DFT results

cubic CsCdCl3 (Pm-3m), +1.5% biaxial strain in the (001) plane
functional: SevenNet-0+D3(BJ) (machine-learned potential)
atomic volume: 30 Å3/atom
measured: unstrained CsCdCl3 (Pm-3m): volume = 28.12 Å³/atom (diffraction)

InGeTe2 (R-3m)
functional: r2SCAN
atomic volume: 28 Å3/atom

Mg3La (Pm-3m)
functional: rMS-RPBEl
atomic volume: 29 Å3/atom
measured: Mg3La (Fm-3m): volume = 26.16 Å³/atom (diffraction)

L12 Pt3Ag
functional: AM05
atomic volume: 15 Å3/atom
measured: volume = 14.83 Å³/atom (diffraction)

Mg3Ni4Pd2Sb3 (Imm2)
functional: r2SCAN
atomic volume: 15 Å3/atom

Cd3ZnS2Te2 (R3m)
functional: PBEsol+D3(BJ)
atomic volume: 27 Å3/atom

MnRhPtAl (F-43m)
functional: LDA
atomic volume: 13 Å3/atom

wurtzite BeO (P63mc), -2% isotropic strain within the (10-10) plane
functional: Tersoff (force field)
atomic volume: 7 Å3/atom
measured: unstrained BeO (P63mc): volume = 6.90 Å³/atom (diffraction)

tetragonal perovskite SnTiO3
functional: HSE06
atomic volume: 13 Å3/atom

La5Ag (P4/mmm), +3% isotropic strain within the (110) plane
functional: HSE12s
atomic volume: 37 Å3/atom

BAl3P3As (Pm)
functional: r²SCAN+SOC
atomic volume: 19 Å3/atom

InGa6Sb5As2 (R3m)
functional: r2SCAN
atomic volume: 28 Å3/atom

Mg5CdS2Se2Te2 (P1)
functional: PBEsol
atomic volume: 27 Å3/atom

ZrReSe3Te (P3m1), under an applied pressure of 4 GPa
functional: optB88-vdW
atomic volume: 23 Å3/atom

BiZnAsO (R-3m)
functional: PBEsol
atomic volume: 18 Å3/atom

Al3N2As (P3m1)
functional: r²SCAN-L
atomic volume: 14 Å3/atom

CuZnBi (F-43m)
functional: r2SCAN
atomic volume: 20 Å3/atom

SrZnO2 (R-3m)
functional: PBEsol
atomic volume: 18 Å3/atom
measured: SrZnO2 (Pnma): volume = 13.90 Å³/atom (diffraction)

In3GaP4 (Amm2)
functional: r²SCAN+D3(BJ)-ATM
atomic volume: 25 Å3/atom

Co2Sn2Ge (P-3m1)
functional: rMS-RPBEl
atomic volume: 16 Å3/atom

BaSeO3 (P21/m)
functional: PBEsol
atomic volume: 17 Å3/atom

SrEuIr4Ge4 (Cmmm)
functional: MACE-MPA-0 (machine-learned potential)
atomic volume: 19 Å3/atom

BaS2O6 (R3)
functional: SCAN+rVV10
atomic volume: 18 Å3/atom

β1-Cu3Al (Fm-3m), uniaxially strained by +1.5% along [111]
functional: HSE06
atomic volume: 13 Å3/atom